PaO2Br (space group Cmcm, orthorhombic) was studied in DD-RSH-CAM with spin-orbit coupling, where its theoretical band gap equals 5.3 eV.
alpha-PbO2-type tin dioxide (space group Pbcn, orthorhombic) was studied in DFT (r2SCAN), where its theoretical band gap equals 2.1 eV. In experiments on SnO2 (Pbcn), the band gap is 3.74 eV (film, optical transmission).
Within DFT (r2SCAN), copper(I) vanadate (space group I-42m, tetragonal) is found to have a theoretical band gap of 0.4 eV. In experiments on Cu3VO4 (I-42m), the optical gap is 1.17 eV (roughly, at an unstated temperature, by diffuse reflectance, on a powder).
PbMoO4 (space group P21/c) was studied in hybrid DFT (HSE06), where its theoretical band gap equals 3.7 eV.
Within hybrid DFT (HSE06), MgPtS3 (space group R-3, rhombohedral) is found to have a theoretical band gap of 2.1 eV.
HfSnO4 (space group Pmmm, orthorhombic) was studied in DD-RSH-CAM with spin-orbit coupling, where its theoretical band gap equals 5.0 eV.
Cu2Be3Te4 (space group P-4m2, tetragonal) was studied in hybrid DFT (HSE06), where its theoretical band gap equals 1.6 eV.
Within DFT (r2SCAN), Bi2FeCrO6 (space group P21) is found to have a theoretical band gap of 1.3 eV. Experimentally, Bi2FeCrO6 (phase not stated) has a band gap of 1.5 eV (solar cell absorber, gap depends on Fe/Cr ordering).
Sr2LaV2O7 (space group I4/mmm) was studied in DFT (r2SCAN), where its theoretical band gap equals 0.0 eV.
LiBiS2 (space group R-3m, rhombohedral) was studied in G0W0 with spin-orbit coupling, where its theoretical band gap equals 1.5 eV.
Within r2SCAN0, Cs6Lu8O12(O2)3 (space group P-1, triclinic) is found to have a theoretical band gap of 4.5 eV.
Within hybrid DFT (HSE06), LiGaN (space group P-3m1, trigonal) is found to have a theoretical band gap of 2.2 eV.